DFT results

1. orthorhombic NbMo3S8 (Pmm2, orthorhombic): PBE+D3(BJ) cell parameter a 3.190 Å, cell parameter along the b axis 11.91 Å, lattice parameter c 5.528 Å
2. rhombohedral Rb2Sn2O3 (R-3m, rhombohedral): DFT (PBEsol) cell parameter a 6.114 Å, lattice parameter c 14.87 Å, crystallographic density Dx 4.723 g/cm^3, mean nearest-neighbour (NN) spacing 2.340 Å, average distance from Rb to its 6 nearest neighbors 3.050 Å; vs experiment: a = 6.086, c = 15.101 Å (diffraction)
3. orthorhombic Ca2AgZn (Amm2, orthorhombic): DFT (PBEsol) cell parameter a 4.351 Å, cell parameter along the b axis 4.212 Å, lattice parameter c 11.24 Å, crystallographic density Dx 4.086 g/cm^3, mean nearest-neighbour (NN) spacing 2.903 Å, shortest interatomic distance d_min 2.658 Å
4. hexagonal Pt2Bi3 (P63/mmc, hexagonal), Pb_Bi defect (4-fold site), 16.7% Pb: DFT (PBEsol) cell parameter a 4.621 Å, lattice parameter c 13.18 Å, mean dopant–neighbour distance over the 4 closest atoms 2.836 Å, change in average atomic volume -0.389 %
5. orthorhombic SiGe (Imm2, orthorhombic), S_Ge defect (site 3 of 3), 1 in 15: DFT (PBEsol) cell parameter a 3.923 Å, cell parameter along the b axis 3.904 Å, lattice parameter c 16.77 Å, mean dopant–neighbour distance over the 4 closest atoms 2.487 Å, change in average atomic volume -0.140 %
6. trigonal Hf3Zr2Se10 (P-3m1, trigonal), P_Se defect (site 1 of 5), 1 in 30: r2SCAN+D3(BJ) cell parameter a 3.762 Å, lattice parameter c 30.62 Å, mean dopant–neighbour distance over the 3 closest atoms 2.540 Å, change in average atomic volume -1.226 %
7. orthorhombic TlAlPAs (Pmm2, orthorhombic), Si_P defect, 1 in 8: DFT (PBEsol) cell parameter a 4.097 Å, cell parameter along the b axis 4.137 Å, lattice parameter c 5.878 Å, mean dopant–neighbour distance over the 4 closest atoms 2.504 Å, change in average atomic volume 0.535 %
8. monoclinic Cs2MgAsI (Cc, monoclinic): DFT-LDA cell parameter a 10.41 Å, cell parameter along the b axis 14.78 Å, lattice parameter c 6.937 Å, crystallographic density Dx 4.101 g/cm^3, mean nearest-neighbour (NN) spacing 3.032 Å, average distance from As to its 2 nearest neighbors 2.523 Å
9. rhombohedral SnCdSeTe (R3m, rhombohedral), Sb_Sn defect, 1 in 7: rVV10 cell parameter a 4.348 Å, lattice parameter c 21.13 Å, mean dopant–neighbour distance over the 6 closest atoms 3.082 Å, change in average atomic volume 0.169 %
10. wurtzite AlN (P63mc), Si substituting for Al, 1 in 24: DFT (PBE) cell parameter a 3.125 Å, lattice parameter c 5.037 Å, mean dopant–neighbour distance over the 4 closest atoms 1.795 Å, change in average atomic volume 0.163 %
11. MnGa, (101) thin film, about 9 Å thick ({111} on the underlying cubic axes): DFT (PBE) cell parameter a 2.716 Å, cell parameter along the b axis 4.554 Å, mean nearest-neighbour (NN) spacing 2.635 Å, distance between the outermost atomic planes 6.963 Å
12. PbTi2SnO6 (P4mm): r2SCAN meta-GGA cell parameter a 5.414 Å, lattice parameter c 4.537 Å